First-principles data

DyMn6Al6 (Immm) / DFT-PBE / unit-cell parameter a: 5.115 angstrom / cell parameter along the b axis: 8.517 angstrom / lattice parameter c: 8.684 angstrom
rhombohedral BiFeO3 (R3c), +3% biaxial strain in the (0001) plane, other dimensions held / DFT-PBE / average nearest-neighbor distance ⟨dNN⟩: 2.030 angstrom / minimum first-shell coordination distance d_min of Bi: 2.275 angstrom / first-shell Bi bond distance (max.): 2.611 angstrom
ordered In0.5Ga0.5P (P-4m2), constrained to the InGaAs2 lattice / DFT-HSE06 / calculated band gap: 1.06 eV [lab value: unstrained In0.5Ga0.5P (alloy, F-43m): band gap 1.9 eV (295 K)]
gallium(III) nitride (P-6m2) / vdW-DF-cx (remark: doubtful: it includes the strain energy of another functional's geometry) / formation energy per atom: 0.16 eV/atom [lab value: GaN (P63mc): formation enthalpy -100 kJ/mol]
Pb3ICl5, 2D slab / DFT-PBEsol / electron effective mass m*: 0.39 m₀
bcc elemental iron / DFT-PBEsol / unit-cell parameter a: 2.788 angstrom / density: 8.559 g cm⁻³ / average nearest-neighbor distance ⟨dNN⟩: 2.414 angstrom [lab value: a = 2.86 Å, density 7.87 g/cm³ (α)]
ThPd2Si2 (I4/mmm), +2.4% (001) biaxial strain / DFT-r2SCAN / density of states within about 0.2 eV of the Fermi energy: 0.405 states/eV per atom / E(ε) − E(0): 10.78 meV atom⁻¹ / average in-plane stress (σxx + σyy)/2 (tensile > 0): 4.148 GPa
HfSSe, sheet, +0.75% biaxial strain in its plane / DFT-PBE / electron effective mass m*: 0.40 m₀
ordered W0.5Mo0.5 (Cmme) / DFT-PBEsol (remark: without LO-TO splitting) / highest Γ-point phonon frequency: 257 cm-1
cubic barium tin oxide, relaxed from orthorhombic Amm2 / DFT-PBEsol (remark: doubtful) / ⟨ε∞⟩: 5.117 [lab value: electronic permittivity 3.39 (cubic perovskite, single crystal)]
zinc-blende magnesium telluride, at a pressure of 3 GPa / DFT (LDA) / atomic volume: 30.8 Å³/atom [lab value: MgTe (P63mc) at ambient pressure: volume 32.42 Å³/atom (diffraction)]
AlB3N4 (P-4m2), (110) in-plane biaxial strain of +3%, no out-of-plane cell relaxation / DFT-r2SCAN / hole effective mass (harmonic mean over directions): 0.731 m₀ / E(ε) − E(0): 28.68 meV atom⁻¹ / average in-plane stress (σxx + σyy)/2 (tensile > 0): 21.46 GPa
ordered In0.5Ga1.5O3 (Cm), at a pressure of 6 GPa / DFT (LDA) / atomic volume: 10.4 Å³/atom
CaIn2Se4 (I-4) / AM05+U / hole effective mass (harmonic mean over directions): 1.020 m₀
PtNiS2 (Pmmm), -3% (001) biaxial strain / SevenNet-l3i5 (machine-learned potential) / atomic volume: 16.8 Å³/atom
MnFePt6 (Fm-3m) / PW91 / calculated band gap: 0.00 eV
iron monoantimonide (Cmcm), +1% (001) biaxial strain / DFT-PBEsol / density of states within about 0.4 eV of the Fermi energy: 0.842 states/eV per atom / maximum site-projected spin moment: 1.500 μ_B / E(ε) − E(0): 2.255 meV atom⁻¹ / average in-plane stress (σxx + σyy)/2 (tensile > 0): 2.149 GPa
In4TeSe2S (P3m1) / SevenNet-l3i5+D3(BJ) (machine-learned potential) / arithmetic mean of the Voigt and Reuss shear moduli: 9.89 GPa / aggregate Young's modulus Y (VRH): 26.32 GPa / elastic stiffness coefficient c11: 53.38 GPa / elastic stiffness coefficient c12: 26.81 GPa / elastic stiffness coefficient c13: 14.43 GPa / elastic stiffness coefficient c33: 29.97 GPa
ordered GaTe0.5Se0.5 (R3m), +1% (0001) biaxial strain / SevenNet-0+D3(BJ) (machine-learned potential) / atomic volume: 27.2 Å³/atom
ordered In0.5Ga0.5Se (P-6m2) / PBE+D3 / calculated smallest direct gap: 0.350 eV
RuCo6 (Cmcm) / DFT-PBE (remark: doubtful: it includes the strain energy of another functional's geometry) / formation energy per atom: 0.36 eV/atom
CdNiO2 (P3m1) / MACE-MPA-0 (machine-learned potential) (remark: doubtful: it relaxed to a cell whose proportions differ from the given one's by over 8%) / elastic stiffness coefficient c44: 13.07 GPa / Poisson's ratio from the Hill-averaged bulk and shear moduli: 0.414 / aggregate compressional wave velocity VP: 4.535 km/s / S-wave velocity of the polycrystalline material: 1.737 km/s / θD^el: 240.6 K
Nb3MoO8 (Cmmm), -3% (100) biaxial strain / DFT-r2SCAN / calculated band gap: 0.00 eV
CdHg2SeTe2 (P3m1) / DFT-r2SCAN (remark: without LO-TO splitting) / highest Γ-point phonon frequency: 157 cm-1